DFT results

## BaAg$_{2}$SiSe$_{4}$ (I$\bar{4}$2m, No. 121)
HSE results
calculated E$_{g}$^dir: 1.974 eV

## BiSbGeO$_{5}$ (Cm, No. 8), uniaxial strain ∥ [001]: +1.6%
HSE results
calculated E$_{g}$^dir: 3.553 eV
strain energy per atom: 1.305 meV atom⁻¹
uniaxial tensile stress (negative in compression): 1.764 GPa

## SnPbSi$_{2}$O$_{8}$ (C2/m, No. 12), in the SnGeSi$_{2}$O$_{8}$ lattice
GGA-PBEsol results
calculated E$_{g}$^dir: 2.513 eV

## AgTlGeF$_{6}$ (P312, No. 149), -4.5% isotropic strain within the (0001) plane
HSE results
calculated E$_{g}$^dir: 4.874 eV

## Sr2SiO4 (Fddd)
PBE0+SOC results
calculated E$_{g}$^dir: 6.661 eV
G$_{Hill}$: 33.66 GPa
isotropic Young's modulus in the Voigt–Reuss–Hill (VRH) scheme: 89.86 GPa
ν$_{H}$: 0.335
polycrystalline longitudinal sound velocity: 5.682 km s⁻¹
v$_{t}$ (polycrystal): 2.832 km s⁻¹

## GeSbF5 (C2/c)
r²SCAN results
calculated E$_{g}$^dir: 3.070 eV

## RbIrSe$_{2}$ (P$\bar{3}$m1, No. 164)
GGA-PBEsol results
calculated E$_{g}$^dir: 1.119 eV

## SrTiO$_{3}$ (R$\bar{3}$, No. 148), -1.5% isotropic strain within the (10$\bar{1}$0) plane
rSCAN results
calculated E$_{g}$^dir: 4.105 eV
expt.: unstrained SrTiO3 (cubic perovskite, Pm-3m): smallest direct gap 3.77 eV (single crystal, 300 K, spectroscopic ellipsometry)

## KNa$_{2}$LaI$_{6}$ (R3, No. 146)
HSE results
calculated E$_{g}$^dir: 4.631 eV

## In$_{2}$Al$_{3}$P$_{2}$Sb$_{3}$ (R3m, No. 160)
HSE results
calculated E$_{g}$^dir: 0.191 eV

## Ba$_{2}$AlNbO$_{6}$ (Fm$\bar{3}$m, No. 225), under an applied pressure of 6 GPa
HSE results
calculated E$_{g}$^dir: 4.529 eV

## Cs2YbCl4 (I4/mmm), -0.75% biaxial strain in the (001) plane
HSE results
calculated E$_{g}$^dir: 2.768 eV
strain energy per atom: 0.567 meV atom⁻¹
half-trace of the in-plane stress tensor (compression negative): -0.331 GPa

## CsAlSeS (Ama2, No. 40), uniaxial strain ∥ [001]: +0.5%
DFT-LDA results
calculated E$_{g}$^dir: 3.046 eV

## Pb$_{2}$TiSiO$_{6}$ (P4/mmm, No. 123)
HSE results
calculated E$_{g}$^dir: 1.960 eV

## BiInS$_{3}$ (P2$_{1}$/m, No. 11)
r²SCAN results
calculated E$_{g}$^dir: 1.950 eV
expt.: BiInS3 (Pnma): band gap 1.3 eV (film, 500 nm, optical absorption)

## Sc$_{2}$In$_{2}$AlN$_{5}$ (R$\bar{3}$m, No. 166)
HSE results
calculated E$_{g}$^dir: 3.068 eV